Computed values

According to a learned potential, on a structure that the potential relaxed and DFT didn't, Pt4InSn (Pmc2_1) has a volume by a learned potential, on a structure that it relaxed and DFT didn't of 16.42 Å³ per atom, a formation energy by a learned potential, on a structure that it relaxed and DFT didn't of -0.429 eV per atom and an energy above rivals by a learned potential, on a structure that it relaxed and DFT didn't of 50 meV per atom.

According to a learned potential, on a structure that the potential relaxed and DFT didn't, CrTiTe2 (P-3m1) has a volume by a learned potential, on a structure that it relaxed and DFT didn't of 22.28 Å³ per atom, a formation energy by a learned potential, on a structure that it relaxed and DFT didn't of -0.459 eV per atom and an energy above rivals by a learned potential, on a structure that it relaxed and DFT didn't of 139 meV per atom.

According to a learned potential, on a structure that the potential relaxed and DFT didn't, HfNiRh2In2 (Cmmm) has a volume by a learned potential, on a structure that it relaxed and DFT didn't of 16.12 Å³ per atom, a formation energy by a learned potential, on a structure that it relaxed and DFT didn't of -0.567 eV per atom and an energy above rivals by a learned potential, on a structure that it relaxed and DFT didn't of 96 meV per atom.

At the a learned potential, on a structure that the potential relaxed and DFT didn't level, Ta4Ni3B4 (P-6m2) shows a volume by a learned potential, on a structure that it relaxed and DFT didn't of 11.25 Å³ per atom, a formation energy by a learned potential, on a structure that it relaxed and DFT didn't of -0.469 eV per atom and an energy above rivals by a learned potential, on a structure that it relaxed and DFT didn't of 202 meV per atom.

At the a learned potential, on a structure that the potential relaxed and DFT didn't level, RhIn (P6/mmm) shows a volume by a learned potential, on a structure that it relaxed and DFT didn't of 19.23 Å³ per atom, a formation energy by a learned potential, on a structure that it relaxed and DFT didn't of -0.340 eV per atom and an energy above rivals by a learned potential, on a structure that it relaxed and DFT didn't of 203 meV per atom. As measured, RhIn (Pm-3m) has a volume of 16.32 Å³/atom (diffraction).